DFT-PBEsol gives Cd2CrAl3O8 [R-3m] a calculated energy gap of 1.2 eV.
DFT (LDA) predicts that monoclinic ordered GaTe<sub>0.25</sub>Se<sub>0.75</sub> [Cm] (uniaxially strained by +0.8% along [010]) has a calculated energy gap of 0.5 eV.
hybrid DFT (HSE06) predicts that Ta2TiNb12 [I4/m] (-2.25% uniaxial strain along [001]) has a calculated energy gap of 0.0 eV.
DFT-PBEsol gives rhombohedral Ag<sub>3</sub>TeO<sub>3</sub>F<sub>3</sub> [R3] a calculated energy gap of 0.0 eV.
HSE06@PBE predicts that rhombohedral Ca<sub>4</sub>PdS<sub>6</sub> [R-3c] has a calculated energy gap of 1.3 eV.
r2SCANh gives rhombohedral LaCrH<sub>6</sub> [R-3m] a calculated energy gap of 2.4 eV.
DFT (r2SCAN) gives monoclinic Au<sub>3</sub>Pd<sub>7</sub> [C2/m] a calculated energy gap of 0.0 eV.
BEEF-vdW predicts that tetragonal Co<sub>3</sub>Pt [I4/mmm] (uniaxially strained by -1.5% along [001]) has a calculated energy gap of 0.0 eV.
SCAN gives B8 beryllium telluride (at 5 GPa) a calculated energy gap of 0.0 eV. In the lab, BeTe (zincblende, F-43m) at ambient pressure shows a band gap of 2.7 eV.
GW (G0W0 from r2SCAN) predicts that X2-scandium oxyorthosilicate (ε<sub>biax</sub> = +1.5% in the (001) plane) has a calculated energy gap of 7.0 eV.
LC-ωPBE predicts that C9H5N [P-1] has a calculated energy gap of 9.1 eV.
LC-ωPBE predicts that rhombohedral Sc<sub>2</sub>Al<sub>3</sub>BN<sub>6</sub> [R3] has a calculated energy gap of 9.9 eV.
hybrid DFT (HSE06) predicts that Al9Y3N2 [P-3m1] has a calculated energy gap of 0.0 eV.
hybrid DFT (HSE06) gives hexagonal TiVInC [P6<sub>3</sub>mc] a calculated energy gap of 0.0 eV.
B1WC predicts that ZnTl2CdF6 [P4/mmm] (at 3 GPa) has a calculated energy gap of 4.8 eV.
DFT (r2SCAN) gives trigonal PdCo<sub>3</sub>Ni<sub>4</sub>Ge<sub>4</sub> [P3m1] a calculated energy gap of 0.0 eV.
DSH gives monoclinic Sr<sub>2</sub>AuAsO<sub>6</sub> [C2/m] a calculated energy gap of 4.3 eV.
DFT (LDA) gives HfTi2VO8 [C222] (-0.8% biaxial strain in the (100) plane) a calculated energy gap of 0.0 eV.
RS-DDH gives monoclinic C<sub>26</sub>H<sub>16</sub>O<sub>2</sub> [P2/c] a calculated energy gap of 4.3 eV.
DD-r2SCANH predicts that monoclinic strontium orthovanadate (Sr<sub>3</sub>V<sub>2</sub>O<sub>8</sub>) [C2] has a calculated energy gap of 6.3 eV. Experimentally, Sr3V2O8 (rhombohedral, R-3m) has an optical gap of 3.85 eV (fundamental absorption boundary, optical absorption).
DFT-PBEsol gives orthorhombic CrIr<sub>3</sub>Ru<sub>2</sub> [Amm2] (uniaxially strained by -1.5% along [010]) a calculated energy gap of 0.0 eV.
AM05 gives orthorhombic Ru<sub>2</sub>CoAgAl<sub>6</sub> [Amm2] (at 10 GPa) a calculated energy gap of 0.0 eV.
SCAN+rVV10 predicts that trigonal ZrSn<sub>3</sub>Se<sub>8</sub> [P-3m1] has a calculated energy gap of 0.4 eV.
BLYP gives cubic nickel diselenide (NiSe<sub>2</sub>) [Pa-3] a calculated energy gap of 0.0 eV.
optPBE-vdW gives tetragonal U<sub>2</sub>Pt<sub>2</sub>Sn [P4/mbm] (+4.5% [100]/[001] shear strain) a calculated energy gap of 0.0 eV. In the lab, unstrained U2Pt2Sn (P42/mnm) shows a band gap of 0 eV (a metal, no gap).
SOGGA predicts that tetragonal Nb<sub>6</sub>MoPd [I4/mmm] ((110) plane strained biaxially by -1.5%, remaining dimensions unchanged) has a calculated energy gap of 0.0 eV.
PBEsol+SOC predicts that PtNi3 [I4/mmm] (spins ferromagnetic) has a calculated energy gap of 0.0 eV.
HSE06+D3(BJ) gives Hf2Sn3S10 [C2/m] a calculated energy gap of 1.3 eV.
hybrid DFT (HSE06) gives Ti6PdPt [Pm-3] a calculated energy gap of 0.0 eV.
mBEEF gives γ-germanium telluride (at 4 GPa) a calculated energy gap of 0.0 eV. Measurements on GeTe (distorted rock salt, R3m) at ambient pressure find a band gap of 0.6 eV.
DFT (LDA) gives orthorhombic MoPt<sub>2</sub> [Immm] a calculated energy gap of 0.0 eV.
r2SCANh gives tetragonal ordered GaAs<sub>0.4</sub>Sb<sub>0.6</sub> [I-4m2] (uniaxially strained by +2.4% along [110]) a calculated energy gap of 0.7 eV.